DFT results

ordered PbS$_{0.25}$Se$_{0.375}$Te$_{0.375}$ (space group Pmm2, orthorhombic), +2% strain applied along the [001] axis / SevenNet-l3i5 (machine-learned potential) / atomic volume: 32.3 Å^3/atom
ordered Cd$_{0.2}$Hg$_{0.2}$Zn$_{0.6}$S (space group R3m, rhombohedral), (0001) biaxial strain, ε = -1.6% / DFT-r2SCAN / atomic volume: 21.4 Å^3/atom
In4BrClI2 (space group Cm), at 1.5 GPa / DFT (LDA) / atomic volume: 29.4 Å^3/atom
B2NP (space group R3m) / DFT-PBE / atomic volume: 8.9 Å^3/atom
ordered Ga$_{0.5}$In$_{0.25}$Al$_{0.25}$Sb (space group P3m1, trigonal) / DFT (LDA) / atomic volume: 29.2 Å^3/atom
In3Ga2P5 (space group R3m) / GFN1-xTB (tight binding) / atomic volume: 24.6 Å^3/atom
CrBr2 (space group C2/m), at 6 GPa / r²SCAN+rVV10 (remark: not the ground state) / atomic volume: 22.4 Å^3/atom
Bi2O3 (space group Fd-3m) / rev-vdW-DF2 / atomic volume: 17.8 Å^3/atom; vs lab value: Bi2O3 (P-421c): volume = 16.88 Å³/atom (diffraction)
Sr$_{3}$HfZr$_{2}$O$_{9}$ (space group Cmmm, orthorhombic) / SevenNet-0 (machine-learned potential) / atomic volume: 14.6 Å^3/atom
ordered SnS$_{0.5}$Se$_{0.5}$ (space group R$\bar{3}$m, rhombohedral) / DFT-PBE / atomic volume: 26.4 Å^3/atom
MoPBr (space group P$\bar{6}$m2, hexagonal), pressurized to 1.5 GPa / optB88-vdW / atomic volume: 18.7 Å^3/atom
PtMoSeTe$_{3}$ (space group P3m1, trigonal) / rev-vdW-DF2 / atomic volume: 24.3 Å^3/atom
zinc-blende aluminum phosphide, (110) biaxial strain, ε = +0.8% / GFN1-xTB (tight binding) / atomic volume: 21.7 Å^3/atom
TiPdAlAs (space group Pmn21), +0.8% uniaxial strain along [010] / DFT-PBE / atomic volume: 17.1 Å^3/atom
Hg3Zn5S8 (space group P3m1), +2% biaxial strain in the (0001) plane / Stillinger-Weber (force field) / atomic volume: 22.1 Å^3/atom
Ba$_{2}$LaSbO$_{6}$ (space group R$\bar{3}$, rhombohedral), (0001) biaxial strain, ε = +1% / DFT-PBE / atomic volume: 16.7 Å^3/atom